DFT results

## rhombohedral TaAsCl (R3m)
PBE+D3(BJ) results
cell parameter a: 3.104 Å
unit-cell edge length c: 20.81 Å
crystallographic density D_x: 8.357 g/cm^3
nearest-neighbor distance averaged over all atoms: 2.580 Å
d_min(Cl–first shell): 2.511 Å
largest Cl–ligand distance in the first coordination shell: 2.511 Å

## monoclinic Ti₆TaVC₄ (Cm), at 6 GPa
DFT (PBE) results
cell parameter a: 10.37 Å
b lattice parameter: 5.971 Å
unit-cell edge length c: 5.981 Å
crystallographic density D_x: 6.208 g/cm^3
nearest-neighbor distance averaged over all atoms: 2.064 Å
d_min(Ti–first shell): 2.070 Å

## moschelite (dimercury diiodide), at 3 GPa
r²SCAN+D3(BJ) results
cell parameter a: 4.651 Å
unit-cell edge length c: 11.70 Å
crystallographic density D_x: 8.593 g/cm^3
nearest-neighbor distance averaged over all atoms: 2.702 Å
d_min(Hg–first shell): 2.613 Å
largest Hg–ligand distance in the first coordination shell: 2.792 Å
measured: HgI (D3_1 type, I4/mmm) at ambient pressure: a = 4.93, c = 11.64 Å; HgI (tetragonal, I4/mmm) at ambient pressure: density 7.7 g/cm³ (X-ray density)

## tetragonal LaFe₈Si₅ (I4/mcm)
DFT (PBE) results
cell parameter a: 7.910 Å
unit-cell edge length c: 11.49 Å

## monoclinic In₃FeO₆ (Pc)
PBE+U results
cell parameter a: 5.773 Å
b lattice parameter: 5.464 Å
unit-cell edge length c: 7.980 Å
cell angle beta (conventional cell): 94.40 deg

## tetragonal Nd₂Mn₃FeGe₄ (P4̄m2)
DFT (PBE) results
cell parameter a: 3.998 Å
unit-cell edge length c: 10.95 Å

## CeSi (Pnma)
DFT (PBE) results
cell parameter a: 8.180 Å
b lattice parameter: 3.889 Å
unit-cell edge length c: 5.852 Å
crystallographic density D_x: 6.002 g/cm^3
nearest-neighbor distance averaged over all atoms: 2.755 Å
d_min(Ce–first shell): 3.035 Å
measured: a = 8.301, b = 3.966, c = 5.965 Å (295 K, neutron powder diffraction, on the paper's own axes), density 5.67 g/cm³ (X-ray density)

## cubic tricesium antimonide
DFT (PBEsol) results
cell parameter a: 9.044 Å
crystallographic density D_x: 4.673 g/cm^3
nearest-neighbor distance averaged over all atoms: 3.916 Å
d_min(Cs–first shell): 3.916 Å
largest Cs–ligand distance in the first coordination shell: 3.916 Å
measured: a = 9.128 Å (powder), density 4.4 g/cm³ (cubic)

## tetragonal Pb₄SnS₃Te₂ (I4mm)
DFT-LDA results
cell parameter a: 4.301 Å
unit-cell edge length c: 30.19 Å
crystallographic density D_x: 7.725 g/cm^3
nearest-neighbor distance averaged over all atoms: 2.885 Å
d_min(Pb–first shell): 2.824 Å
largest Pb–ligand distance in the first coordination shell: 3.385 Å

## tetragonal Pb₂HfRuO₆ (P4/mmm), at 5 GPa
DFT (PBE) results
cell parameter a: 4.030 Å
unit-cell edge length c: 8.083 Å
crystallographic density D_x: 9.992 g/cm^3
nearest-neighbor distance averaged over all atoms: 2.163 Å

## ZrMoN2 (R-3m)
DFT (PBEsol) results
cell parameter a: 3.164 Å
unit-cell edge length c: 14.91 Å
crystallographic density D_x: 8.292 g/cm^3
nearest-neighbor distance averaged over all atoms: 2.203 Å
d_min(Mo–first shell): 2.196 Å
largest Mo–ligand distance in the first coordination shell: 2.196 Å

## SrNi2As2 (I4/mmm), +1.2% biaxial strain in the (001) plane
DFT (PBE) results
cell parameter a: 4.208 Å
unit-cell edge length c: 10.36 Å
crystallographic density D_x: 6.427 g/cm^3
nearest-neighbor distance averaged over all atoms: 2.576 Å
d_min(Ni–first shell): 2.392 Å
largest Ni–ligand distance in the first coordination shell: 2.392 Å
measured: unstrained SrNi2As2 (ThCr2Si2-type tetragonal, I4/mmm): a = 4.137, c = 10.188 Å (single crystal, 124 K, single-crystal x-ray diffraction)

## trigonal Sn₃Si₃C₄Ge₂ (P3m1)
rev-vdW-DF2 results
cell parameter a: 3.354 Å
unit-cell edge length c: 20.66 Å
crystallographic density D_x: 5.227 g/cm^3
nearest-neighbor distance averaged over all atoms: 2.116 Å

## tetragonal zirconium silicon telluride (P4/nmm)
PBE+D3(BJ) results
cell parameter a: 3.690 Å
unit-cell edge length c: 9.134 Å
crystallographic density D_x: 6.593 g/cm^3
nearest-neighbor distance averaged over all atoms: 2.768 Å
measured: a = 3.69, c = 9.56 Å (PbFCl type, X-ray diffraction), density 6.309 g/cm³ (tetragonal, X-ray density from lattice parameters)

## rhombohedral Sr₄HgCdGe₂ (R3̄m), at 4 GPa
DFT (PBEsol) results
cell parameter a: 5.299 Å
unit-cell edge length c: 25.98 Å
crystallographic density D_x: 6.377 g/cm^3
nearest-neighbor distance averaged over all atoms: 3.235 Å
d_min(Hg–first shell): 3.229 Å
largest Hg–ligand distance in the first coordination shell: 3.239 Å

## orthorhombic Hf₃ZrN₄ (Cmmm), under biaxial strain of +1.5% in the (001) plane
DFT (PBEsol) results
cell parameter a: 6.470 Å
b lattice parameter: 9.151 Å
unit-cell edge length c: 3.153 Å
crystallographic density D_x: 12.15 g/cm^3
nearest-neighbor distance averaged over all atoms: 2.249 Å
d_min(N–first shell): 2.225 Å